As measured, Ti2Se (Pnnm) has a volume of 16.46 Å³/atom (diffraction). Ti2Se in P6_3/mmc was studied in LAK, where its volume equals 18.1 Å³ per atom. Sr4GeTeI2 in P2/m (+3% uniaxial strain along [100]) was studied in HSE06, where its volume equals 39.8 Å³ per atom. Within PET-OMAD-S (machine-learned potential), Sn2O3 in P2_1/c is found to have a volume of 13.9 Å³ per atom. In experiments on unstrained Mg2SiO4 (Pnma), the volume is 10.33 Å³/atom (298 K, diffraction). Within PBEsol, Mg2SiO4 in P-3m1 (+1.5% (0001) biaxial strain) is found to have a volume of 10.7 Å³ per atom. MgIn3O in Pm-3m was studied in BEEF-vdW, where its volume equals 24.0 Å³ per atom. SnAl2GaCo4 in Pmmm was studied in PET-OMat-S (machine-learned potential), where its volume equals 12.7 Å³ per atom. Within LDA, Cu3AsSe4 in P-43m (at p = 1.5 GPa) is found to have a volume of 20.4 Å³ per atom. YAgSi in P-6m2 was studied in AM05, where its volume equals 19.5 Å³ per atom. BiTlLi2Br6 in R-3 was studied in r2SCAN+rVV10+SOC, where its volume equals 32.4 Å³ per atom. Within PET-MAD-S 1.6 (machine-learned potential), ZnCuAgSiSe4 in I-4 is found to have a volume of 22.6 Å³ per atom. CdZnSe2 in P-4m2 was studied in PBEsol, where its volume equals 25.2 Å³ per atom. Within HSE06, RhNi3 in Pm-3m is found to have a volume of 11.9 Å³ per atom.